Computed values

BaPbHf2O6 in P4/mmm by r2SCAN meta-GGA → V/N 14.3 A^3/atom
InGaAl2P3As in Amm2, Amm2 ordering, 50% unlike pairs by GFN1-xTB (tight binding) → V/N 22.8 A^3/atom
CaYScO4 in I4mm by MACE-MPA-0 (machine-learned potential) → V/N 13.7 A^3/atom
tungsten triselenide in P4/ncc, under biaxial strain of -0.5% in the (001) plane by PBE+D3(BJ) → V/N 27.7 A^3/atom
InScZnO4 in R3m, ε_[1-100] = +3%, uniaxial by LAK → V/N 13.2 A^3/atom
cuprite-structure disilver oxide by DFT-LDA → V/N 16.6 A^3/atom [observed: volume = 17.98 Å³/atom (diffraction)]
LaAsP2 in C2/m, -1.5% biaxial strain in the (010) plane by DFT (PBE) → V/N 21.6 A^3/atom
TaMoN2 in P-6m2 by PET-OMAD-S (machine-learned potential) → V/N 10.3 A^3/atom
Ni2Ag3Cu2Ga in Pmmm, under biaxial strain of -2% in the (001) plane by DFT (PBE) → V/N 14.0 A^3/atom
Na2HCl in R-3m by r2SCAN meta-GGA → V/N 18.4 A^3/atom
VTaC2 in P-6, 15 GPa by DFT (PBEsol) → V/N 9.9 A^3/atom
GeZrO4 in P21/m, ε_[010] = -2%, uniaxial by DFT (PBE) → V/N 11.8 A^3/atom [observed: unstrained GeZrO4 (I41/a): volume = 10.41 Å³/atom (diffraction)]
SrCaHf2O6 in Amm2 by SevenNet-0 (machine-learned potential) → V/N 13.2 A^3/atom
Si4GeSn3 in Cm, +1% uniaxial strain along [100] by DFT (PBEsol) → V/N 25.4 A^3/atom
AuAlSe2 in P-3m1 by LAK → V/N 21.3 A^3/atom
LaNi2B2C in I4/mmm by PET-OMat-S (machine-learned potential) → V/N 11.7 A^3/atom